HoFe4Ge2 (space group P42/mnm, no. 136) was studied in DFT-r2SCAN, where its volume equals 15 Å³ per atom.

DyPaO4 (space group P4/mmm) was studied in DFT-HSE06, where its volume equals 13 Å³ per atom.

Within DFT-r2SCAN, Cu2CdGeSe3S (space group Cm, no. 8) is found to have a volume of 22 Å³ per atom.

Within DFT-r2SCAN, W3Ni2N (space group P4132, no. 213) is found to have a volume of 12 Å³ per atom.

Within DFT-r2SCAN, Fe6RhSi (space group P4/mmm, no. 123) is found to have a volume of 12 Å³ per atom.

WAl4 (space group Cm, no. 8) was studied in DFT-r2SCAN, where its volume equals 16 Å³ per atom.

Fe9Ga7O24 (space group P1, no. 1) was studied in r2SCAN+U, where its volume equals 10 Å³ per atom.

Within DFT-r2SCAN, Hf2Pd (space group I4/mmm, no. 139) is found to have a volume of 19 Å³ per atom. In the lab, it shows a volume of 19.48 Å³/atom (diffraction).

Within r2SCAN+rVV10, HfGeTe4 (space group Cmc21, no. 36) is found to have a volume of 30 Å³ per atom. Measurements on it find a volume of 29.03 Å³/atom (290 K, diffraction).

Within DFT-r2SCAN, theta-Ni2Si is found to have a volume of 11 Å³ per atom. When it is measured, the volume is 10.51 Å³/atom (diffraction).

Zr8O2N3 (space group R-3m, no. 166) was studied in DFT-r2SCAN, where its volume equals 15 Å³ per atom.

Within DFT-r2SCAN, Zr3Te (space group I-4, no. 82) is found to have a volume of 23 Å³ per atom.

YCu2 (space group Imma, no. 74) was studied in DFT-r2SCAN, where its volume equals 18 Å³ per atom. Measurements on it find a volume of 18.07 Å³/atom (diffraction).

Within DFT-r2SCAN, Nd5AsSe4 (space group Immm, no. 71) is found to have a volume of 27 Å³ per atom.

Within r2SCAN+U, Cr3(PO4)2 (space group P21/c, no. 14) is found to have a volume of 12 Å³ per atom.

Within r2SCAN+rVV10, Ti(NO3)4 (space group P21/c) is found to have a volume of 12 Å³ per atom. As measured, it has a volume of 13.18 Å³/atom (diffraction).

Within r2SCAN+rVV10, Y3AlS6 (space group Cmc21, no. 36) is found to have a volume of 23 Å³ per atom.

Within r2SCAN+U, CaTiV(PO4)3 (space group R3c, no. 161) is found to have a volume of 13 Å³ per atom.

Within DFT-r2SCAN, La2CoSb4 (space group P-4m2, no. 115) is found to have a volume of 28 Å³ per atom.

DyScSb (space group P4/nmm, no. 129) was studied in DFT-r2SCAN, where its volume equals 26 Å³ per atom.

La6Ir3Sn (space group P21/m, no. 11) was studied in DFT-r2SCAN, where its volume equals 31 Å³ per atom.

Cr2Se3 (space group P-31c, no. 163) was studied in DFT-r2SCAN, where its volume equals 20 Å³ per atom. In experiments on Cr2Se3 (R-3), the volume is 19.49 Å³/atom (diffraction).

Within DFT-HSE06, NaScSi2O6 pyroxene is found to have a volume of 11 Å³ per atom. In the lab, it shows a volume of 11.38 Å³/atom (diffraction).

Within DFT-r2SCAN, Hf5BN4 (space group R-3m) is found to have a volume of 12 Å³ per atom.

Within DFT-r2SCAN, NaPd4Tl6 (space group I-42m, no. 121) is found to have a volume of 24 Å³ per atom.

K2AuBi (space group Cmcm) was studied in r2SCAN+rVV10, where its volume equals 34 Å³ per atom.

Ni7InAs2 (space group I4/mmm, no. 139) was studied in DFT-r2SCAN, where its volume equals 13 Å³ per atom.

Within DFT-r2SCAN, Y4IrTe (space group Pnma) is found to have a volume of 27 Å³ per atom.

Within DFT-r2SCAN, NaAu4In2 (space group I4/mcm, no. 140) is found to have a volume of 22 Å³ per atom.

Within DFT-r2SCAN, Fe3NiAs4 (space group Pm) is found to have a volume of 14 Å³ per atom.

AgNiPd2O6 (space group C2/m, no. 12) was studied in DFT-r2SCAN, where its volume equals 13 Å³ per atom.

Within DFT-r2SCAN, La2PtO4 (space group I4/mmm, no. 139) is found to have a volume of 15 Å³ per atom.